First-principles data

Experimentally, YVO4 (I41/amd) has a band gap of 3.78 eV (optical absorption). Calculations on YVO4 [I41/amd] with WC yield a computed electronic band gap of 2.97 eV.
Calculations on Pb5S4Te [R-3m] (+2% biaxial strain in the (11-20) plane) with DFT (r2SCAN) yield a minimum optical phonon frequency ω_min at the Γ point (imaginary modes negative) of -55.87 cm^-1.